First-principles data

[DFT-r2SCAN] intermetallic Fe₄Rh₂Ir₃ (No. 12): cell volume per atom = 13.3 Å^3/atom
[r2SCAN+rVV10] PaCBr (No. 12): cell volume per atom = 21.6 Å^3/atom
[DFT-r2SCAN] yttrium gallium silicide Y₂Ga₃Si (No. 25): cell volume per atom = 20.2 Å^3/atom
[r2SCAN+rVV10] Sb₈Se₉ (No. 166): cell volume per atom = 27.8 Å^3/atom
[DFT-r2SCAN] neodymium nickel boride Nd₃Ni₁₃B₂ (No. 191): cell volume per atom = 13.0 Å^3/atom; vs measured: volume = 13.14 Å³/atom (diffraction)
[DFT-r2SCAN] intermetallic Co₂RuAl₃ (No. 123): cell volume per atom = 12.1 Å^3/atom
[r2SCAN+rVV10] yttrium scandium telluride Y₃ScTe₆ (No. 148): cell volume per atom = 34.5 Å^3/atom
[DFT-r2SCAN] intermetallic Mg₂Ru₂Sn (No. 127): cell volume per atom = 18.3 Å^3/atom
[DFT-r2SCAN] intermetallic GdCu₂In (No. 225): cell volume per atom = 18.3 Å^3/atom; vs measured: volume = 18.31 Å³/atom (diffraction)
[DFT-r2SCAN] intermetallic Pd₃PtAg (No. 12): cell volume per atom = 15.5 Å^3/atom
[r2SCAN+rVV10] calcium thulium indium chloride CaTmInCl₆ (No. 163): cell volume per atom = 30.4 Å^3/atom
[DFT-r2SCAN] intermetallic CsRb₃Mg₂Sn₂ (No. 6): cell volume per atom = 44.6 Å^3/atom
[DFT-r2SCAN] intermetallic Zr₂MnGa₂ (No. 127): cell volume per atom = 18.4 Å^3/atom
[r2SCAN+rVV10] FrLiCdPo₂ (No. 119): cell volume per atom = 36.2 Å^3/atom
[DFT-r2SCAN] calcium hafnium platinum germanide Ca₂HfPt₄Ge₃ (No. 115): cell volume per atom = 19.1 Å^3/atom
[r2SCAN+U+rVV10] Cs2InTiCl6 (Immm): cell volume per atom = 31.2 Å^3/atom